Simulation summary

The (10-12) surface of SrHgSn [P63mc] was studied in r2SCAN+rVV10, where its surface energy γ equals 0.76 J/m². Within r2SCAN+U, MnFeGa2Rh4O12 [#187] is found to have a density of 6.70 g cm⁻³. Within r2SCAN, Ag4WO5 [#90] is found to have a magnetic moment per atom of 0.00 μB per atom. Within r2SCAN, Co2TiIn [#194] is found to have an E_form of -0.16 eV atom⁻¹. Zn3O2 [#119] was studied in r2SCAN, where its magnetic moment per atom equals 0.00 μB per atom. SrScAlTiO6 [#146] was studied in r2SCAN, where its ion-clamped dielectric constant (r²SCAN) equals 4.51. Ga2Te3 [P21/c] was studied in r2SCAN, where its density equals 5.00 g cm⁻³ and its cohesive energy per atom equals 2.89 eV atom⁻¹. Measurements on Ga2Te3 (F-43m) find a cohesive energy of 3.04 eV per atom (heats of formation). Measurements on Ga2Te3 (sphalerite, F-43m) find a density of 5.75 g/cm³. Within r2SCAN+U, CrWO4 [#109] is found to have a shear modulus G of 119 GPa and a Young's modulus of 306 GPa. Within r2SCAN, LiF (lithium fluoride) [#225] is found to have an E_form of -3.17 eV atom⁻¹. In the lab, it shows a formation enthalpy of -616 kJ/mol, or -3.19 eV/atom (rock salt). CrTeAt [I41md] was studied in r2SCAN+rVV10, where its shear modulus G equals 18 GPa and its Young's modulus equals 45 GPa. Sc2Ni3Si [#194] was studied in r2SCAN, where its shear modulus G equals 85 GPa and its Young's modulus equals 216 GPa. BiSc2F3 [Cmcm] was studied in r2SCAN+rVV10, where its E_form equals -3.03 eV atom⁻¹. The (10-12) surface plane of TiNb3VTe2Se6 [#194] was studied in PBEsol, where its surface energy γ equals 0.91 J/m². Within r2SCAN, NaNbO3 (sodium niobate) [#63] is found to have a volume per atom of 11.8 Å^3/atom. In experiments on NaNbO3 (Pbcm), the volume is 11.88 Å³/atom (diffraction). Mn3Sc4In6Al11O36 [#150] was studied in r2SCAN, where its E_form equals -2.84 eV atom⁻¹. Within r2SCAN, Pt2GaB2 [#194] is found to have a volume per atom of 13.3 Å^3/atom. Within r2SCAN+U+rVV10, CoSnF7 [#74] is found to have a density of 3.97 g cm⁻³ and a signed distance to the hull of all other phases (positive above) of 39 meV/atom. Nb3Pd4C3 [P-3] was studied in r2SCAN, where its density equals 9.37 g cm⁻³, its signed distance to the hull of all other phases (positive above) equals 206 meV/atom, its cohesive energy per atom equals 6.10 eV atom⁻¹ and its DOS at E_F equals 0.53 per eV per atom. Within DFT (r2SCAN), Ni2MoO4 [#227] (start: r²SCAN) is found to have an energy gap E_g of the r²SCAN calculation used as input to G₀W₀ of 0.84 eV. Within r2SCAN+rVV10, Zn2AuSbO6 [#14] is found to have a volume per atom of 11.6 Å^3/atom. rock-salt HfC [Fm-3m] (no spin) was studied in r2SCAN, where its density equals 12.66 g cm⁻³, its cohesive energy per atom equals 8.07 eV atom⁻¹ and its DOS at E_F equals 0.115 per eV per atom. In experiments on HfC (Fm-3m), the density is 12.6 g/cm³ (theoretical density). In experiments on HfC (NaCl type, Fm-3m), the cohesive energy is 8.225 eV per atom. Within r2SCAN+rVV10, Sc3BSe6 [Pnma] is found to have a volume per atom of 22.9 Å^3/atom. Within HSE06, wurtzite-derived Zn2PN3 is found to have a calculated energy gap of 4.17 eV. In the lab, it shows a band gap of 3.7 eV (powder, diffuse reflectance). Within r2SCAN+rVV10, YbGeN2 [I-42d] is found to have a shear modulus G of 36 GPa and a Young's modulus of 98 GPa. Within r2SCAN, Ga8Si [#13] is found to have a density of 5.52 g cm⁻³, a signed distance to the hull of all other phases (positive above) of 29 meV/atom, a cohesive energy per atom of 3.01 eV atom⁻¹ and a DOS at E_F of 0.14 per eV per atom. Cu5Sc2AlF24 [#10] was studied in r2SCAN+U, where its bulk modulus K equals 60 GPa. SrInO2(NO2) [#14] was studied in r2SCAN, where its E_form equals -1.63 eV atom⁻¹. LiLa2V3O6(CO3)2 [#2] was studied in r2SCAN (remark: the magnetic order is undecided), where its largest local moment equals 1.38 Bohr magnetons, its volume magnetization μ_0M equals 0.10 T and its magnetic energy difference ΔE = E_other − E_FM (lowest-energy other order) equals -79 meV per magnetic atom. Within r2SCAN, Al2O3 (alumina) [#15] is found to have a volume per atom of 8.5 Å^3/atom. In experiments on Al2O3 (R-3c), the volume is 8.53 Å³/atom (diffraction). Within r2SCAN+U+rVV10, TiAsO3 [#14] is found to have a volume per atom of 13.2 Å^3/atom. Within r2SCAN+rVV10, ScTaO3S [#2] is found to have an E_form of -2.95 eV atom⁻¹. Within r2SCAN+rVV10, Cu2HgRuSe4 [#14] is found to have a calculated energy gap of 0.49 eV.